EAM (force field) predicts that PtCoTi2Zr2 (C2/m) (under biaxial strain of -1% in the (100) plane) has a cell volume per atom of 17.5 A^3/atom. MACE-MPA-0 (machine-learned potential) predicts that epsilon-Fe has a cell volume per atom of 10.1 A^3/atom. Experimentally, Fe (Im-3m) has a volume of 11.78 Å³/atom (diffraction). PET-OMAD-S (machine-learned potential) predicts that SnGe2N4 (R3m) has a cell volume per atom of 11.1 A^3/atom. vdW-DF-cx gives MgSiP2 (Pna21) a cell volume per atom of 21.3 A^3/atom. Experiment gives MgSiP2 (I-42d) a volume of 20.65 Å³/atom (diffraction). DFT (PBEsol) predicts that ReCrS6 (P4/m) has a cell volume per atom of 18.9 A^3/atom. SevenNet-0 (machine-learned potential) predicts that Zr3NbO8 (R-3m) has a cell volume per atom of 11.2 A^3/atom. DFT (PBEsol) predicts that InAlSb2 (F-43m) has a cell volume per atom of 31.9 A^3/atom. DFT (PBEsol) predicts that cubic perovskite SnSrO3 (external pressure of 5 GPa) has a cell volume per atom of 13.0 A^3/atom. In experiments on SnSrO3 (Pnma) at ambient pressure, the volume is 13.07 Å³/atom (diffraction). DFT (PBE) gives Ga2BiLaO6 (R32) a cell volume per atom of 12.1 A^3/atom. GFN1-xTB (tight binding) predicts that Mo3NbS8 (Imm2) (under biaxial strain of +1.6% in the (010) plane) has a cell volume per atom of 17.8 A^3/atom. DFT (PBE) gives ZrAl2SrO6 (P4/mmm) a cell volume per atom of 10.3 A^3/atom. DFT-LDA predicts that NbYO4 (Cmmm) (external pressure of 7.5 GPa) has a cell volume per atom of 12.3 A^3/atom. When NbYO4 (C2/c) at ambient pressure is measured, the volume is 12.36 Å³/atom (diffraction). DFT (PBE) predicts that GaSc2YN4 (P2/m) has a cell volume per atom of 12.1 A^3/atom. DFT-LDA gives MnP-type PtSi a cell volume per atom of 14.7 A^3/atom. When it is measured, the volume is 14.95 Å³/atom (diffraction). PET-OMAD-S (machine-learned potential) gives Sr2LiCBr (P4/mmm) a cell volume per atom of 23.9 A^3/atom. CHGNet 0.3.0+D3(BJ) (machine-learned potential) gives Sr2ZnMoO6 (Fm-3m) a cell volume per atom of 12.7 A^3/atom. In experiments on Sr2ZnMoO6 (I4/m), the volume is 12.46 Å³/atom (diffraction).